When trigonal CoPtNi (space group P3m1, no. 156) is calculated with EAM (force field), the single-crystal elastic constant C44 is 53.80 GPa, the ν (Hill average) is 0.360, the longitudinal sound velocity v_l (polycrystalline) is 4.317 km s⁻¹, the isotropic aggregate V_S is 2.019 km s⁻¹ and the Θ_D (elastic) is 293.9 K.
We ran r2SCAN on rocksalt hafnium nitride (space group Fm-3m, no. 225) and found that its single-crystal elastic constant C44 is 127.3 GPa, its ν (Hill average) is 0.259, its longitudinal sound velocity v_l (polycrystalline) is 6.090 km s⁻¹, its isotropic aggregate V_S is 3.475 km s⁻¹ and its Θ_D (elastic) is 509.8 K. As measured, it has a C44 of 150 GPa (295 K, neutron scattering), a Poisson's ratio of 0.25 (cubic) and a Debye temperature of 421 K (B1, calorimetric, computed per mole of metal atoms only, low-temperature specific heat).
When bcc potassium is calculated with PBEsol, the single-crystal elastic constant C44 is 2.89 GPa, the unscreened plasma energy averaged over polarisation directions is 4.227 eV, the ρ × λ (directional average) is 21.81 10⁻¹⁶ Ω m² and the ν (Hill average) is 0.345. In the lab, it shows a C44 of 1.9 GPa, a plasma energy of 3.94 eV (from optical plasma edge, core polarisation neglected) and a Poisson's ratio of 0.35 (bcc).
When Al2PAs (space group P3m1) is calculated with GFN1-xTB (tight binding), the single-crystal elastic constant C44 is 26.98 GPa, the ν (Hill average) is 0.292, the empirically predicted hardness H_V is 4.978 GPa, the longitudinal sound velocity v_l (polycrystalline) is 6.027 km s⁻¹, the isotropic aggregate V_S is 3.264 km s⁻¹ and the Θ_D (elastic) is 390.3 K.